DFT results

MACE-MPA-0 (machine-learned potential) predicts that Zr2Ti2S7Se (Cm) has a volume of 22.5 Å³/atom.

CHGNet 0.3.0+D3(BJ) (machine-learned potential) predicts that Fe$_4$Si$_3$Ge$_3$ (C222, orthorhombic) (under uniaxial strain of -0.75% in the [001] direction) has a volume of 12.5 Å³/atom.

HSE12 predicts that La$_4$Li$_4$SiGe$_3$ (C2, monoclinic) has a volume of 23.7 Å³/atom.

Experiment gives C4H10N2O4 (P212121) at ambient pressure a volume of 8.11 Å³/atom (diffraction). DFT (LDA) gives C$_4$H$_{10}$N$_2$O$_4$ (P2$_1$2$_1$2$_1$, orthorhombic) (under 2 GPa pressure) a volume of 6.9 Å³/atom.

PET-OMat-S (machine-learned potential) gives Hf2Pt3Si4 (P-3m1) a volume of 18.4 Å³/atom.

SevenNet-l3i5 (machine-learned potential) predicts that Na$_2$BrI (R$\bar{3}$m, rhombohedral) has a volume of 31.2 Å³/atom.

PET-OMat-S (machine-learned potential) gives Li$_4$OBr$_2$ (I4/mmm, tetragonal) (-1% isotropic strain within the (110) plane) a volume of 15.1 Å³/atom.

DFT-r2SCAN gives FeSbO$_4$ (iron antimonate) (I4$_1$md, tetragonal) a volume of 11.0 Å³/atom.

N12 gives GaAl$_2$N$_2$As (P3m1, trigonal) (-0.75% isotropic strain within the (10$\bar{1}$0) plane) a volume of 13.3 Å³/atom.

DFT-PBEsol gives TaIr$_3$O$_8$ (R$\bar{3}$, rhombohedral) a volume of 9.9 Å³/atom.

DFT-r2SCAN predicts that LaIrZn (P$\bar{6}$2m, hexagonal) has a volume of 20.8 Å³/atom.

DFT-PBEsol predicts that Sr2ScPt4Ga3 (P-4m2) has a volume of 19.8 Å³/atom.